Computed values

| Formula | Symmetry | Case | Method | Remark | Result | experimental value |
|---|---|---|---|---|---|---|
| tetragonal molybdenum(IV) oxide | - | - | revPBE | - | largest spin moment on one atom 1.774 μB | - |
| TaMoS3Se | P3m1, #156 | Se_S (q = 0) center (site 2 of 3), relative to the pure elements, supercell of 24 atoms | GGA-PBEsol | doubtful: it includes the strain energy of another functional's geometry | formation energy 0.7 eV | - |
| Cd3Hg3Se2Te4 | P1, #1 | Au_Hg center (site 1 of 3), substitution level 1/6 | r2SCAN+D3(BJ) | - | substitution energy 0.7 eV | - |
| KLaTi2O6 | P4/mmm, #123 | V_La (q = 0) center, 40-atom supercell | DFT-LDA | doubtful: the moment doesn't fit the electron count, so bands are partly filled on this k-mesh | calculated widest gap near the Fermi level 2.097 eV; calculated gap between filled and empty levels 0.000 eV | - |
| In4AlN2Sb3 | R3m, #160 | - | GGA-PBE | - | volume 26 Å³ per atom | - |
| SnPb2Mg3Se6 | C2/m | (010) surface, 6.2 Å film | r²SCAN | - | ionization potential 4.0 eV | - |
| Ga2BAsSb2 | Imm2 | (100) surface, 7.9 Å film | PBE+D3(BJ) | - | electron affinity 4.3 eV | - |
| AuCuSn2 | P3m1, #156 | Bi_Sn center (site 2 of 6), 16.7% Bi substitution | GGA-PBEsol | doubtful | density of states within about 0.4 eV of the Fermi level 0.371 states/eV per atom | - |
| ScCu2N2Cl | P-6m2 | (11-20) surface, 6.3 Å film | AM05 | - | work function 4.4 eV | - |
| Hf2Al3 | Fdd2, #43 | Al_i (q = 0) center, 30-atom supercell | r²SCAN | - | density of states within about 0.4 eV of the Fermi level 0.393 states/eV per atom | - |
| BiSb3Se4Te2 | Pm, #6 | 2D slab, 2-layer slab | r²SCAN | - | mean electron effective mass 0.11 electron masses | - |
| In2GaAs3 | Imm2, #44 | (100) surface, film thickness 8.4 Å | GGA-PBEsol | - | calculated band gap 0.9 eV | - |
| ordered Mg0.5Zn0.5O | P4/mmm, #123 | - | DFT-LDA | doubtful: it includes the strain energy of another functional's geometry | energy of mixing from ZnO and MgO in the Fm-3m structure -9.781 meV/atom | - |
| ordered NaBiS1.5Te0.5 | Cm, #8 | - | PET-MAD-S 1.6 (machine-learned potential) | - | volume 26 Å³ per atom | - |
| GeSi2 | P3m1, #156 | As_Si center (next to 4 Si), substitution level 1/36 | r2SCAN+rVV10 | - | substitution energy 0.5 eV | - |
| SrCuP | P63/mmc, #194 | Cd_Cu center, 25% Cd substitution | rSCAN | - | density of states within about 0.4 eV of the Fermi level 0.230 states/eV per atom | - |
| SiO2 (silicon(IV) oxide) | - | (100)-oriented film, film thickness ~8 Å | GGA-PBE | - | calculated smallest direct gap 4.557 eV | - |
| ordered In0.75Ga0.25Se0.25S0.75 | - | 2D slab | PET-OMat-S (machine-learned potential) | - | energy of mixing from In3GaSe4 and In3GaS4 as such sheets 0.434 meV/atom | - |
| FeCoB2 | Pmn21 | - | GGA-PBEsol | - | net magnetic moment 0.3 μB per atom | - |
| ordered PbMo0.5W0.5O4 | I-4, #82 | - | WC | - | hole mass (harmonic mean over directions) 1.367 m_e | - |
| TiMoAl6 | P-1, #2 | - | PET-OMat-S (machine-learned potential) | - | volume 15 Å³ per atom | - |
| InGa2AlAsN3 | Cm, #8 | - | GGA-PBEsol | - | formation energy -0.3 eV per atom | - |
| ZrO2 | - | (101) film, about 15 Å thick, with Se for the outermost O | GGA-PBE | - | ionization potential 6.0 eV | - |
| hcp platinum | P63/mmc, #194 | (11-20) surface, film thickness 9.7 Å | WC | doubtful: it includes the strain energy of another functional's geometry | surface energy 2.0 J/m² | Pt (Fm-3m): mean surface energy = 2.49 J/m² (by extrapolating the liquid's surface tension to 0 K) |